DFT results

[DFT-PBE] Heusler Ni2HfGa: total magnetic moment per atom = 0.00 μB per atom
[r2SCAN+D4] Ti2AlC MAX phase: total magnetic moment per atom = 0.00 μB per atom
[DFT-PBEsol] orthorhombic Ba2GdInSe5 (space group Cmc21) (remark: in its own antiferromagnetic order): total magnetic moment per atom = 0.00 μB per atom
[vdW-DF2] Sc5Sn3 (space group P63/mcm): total magnetic moment per atom = 0.00 μB per atom
[HSE06+D3] LaNiO2 (space group P4/mmm) (remark: in its own antiferromagnetic order): total magnetic moment per atom = 0.00 μB per atom
[DFT-PBEsol] orthoferrite SmFeO3 (remark: in its own antiferromagnetic order; 4f moments left out): total magnetic moment per atom = 0.00 μB per atom [experimental value: saturation moment per atom 0.0082 μB (orthoferrite, in a saturating field, weak ferromagnetic moment of canted antiferromagnet)]
[DFT-PBE] orthorhombic CsCeCdSe3 (space group Cmcm) (remark: in its own antiferromagnetic order): total magnetic moment per atom = 0.00 μB per atom
[optB88-vdW] lacunar spinel GaV4Se8 (space group F-43m): total magnetic moment per atom = 0.38 μB per atom [experimental value: GaV4Se8 (rhombohedral distorted lacunar spinel, R3m): saturation moment per atom 0.06538 μB (1.8 K, SQUID magnetometry)]
[revPBE+D3] YbP (space group Fm-3m): total magnetic moment per atom = 0.00 μB per atom
[BLYP] orthorhombic EuZnGeS4 (space group Fddd) (remark: in its own antiferromagnetic order): total magnetic moment per atom = 0.00 μB per atom
[DFT-r2SCAN] half-Heusler MnIrSn (remark: in its own antiferromagnetic order): total magnetic moment per atom = 0.00 μB per atom
[B3LYP] TaMn2 (space group P63/mmc) (remark: in its own antiferromagnetic order): total magnetic moment per atom = 0.00 μB per atom
[vdW-DF2] Heusler Rh2MnGe (remark: in its own antiferromagnetic order): total magnetic moment per atom = 0.00 μB per atom [experimental value: saturation moment per atom 1.07 μB (L2_1)]
[r2SCAN+D4] trirutile CoTa2O6 (remark: in its own antiferromagnetic order): total magnetic moment per atom = 0.00 μB per atom
[BLYP] triclinic CuWO4 (remark: in its own antiferromagnetic order): total magnetic moment per atom = 0.00 μB per atom
[r2SCAN+D4] Cu2MnAl Heusler alloy (space group Fm-3m): total magnetic moment per atom = 0.94 μB per atom [experimental value: saturation moment per atom 1 μB (Heusler)]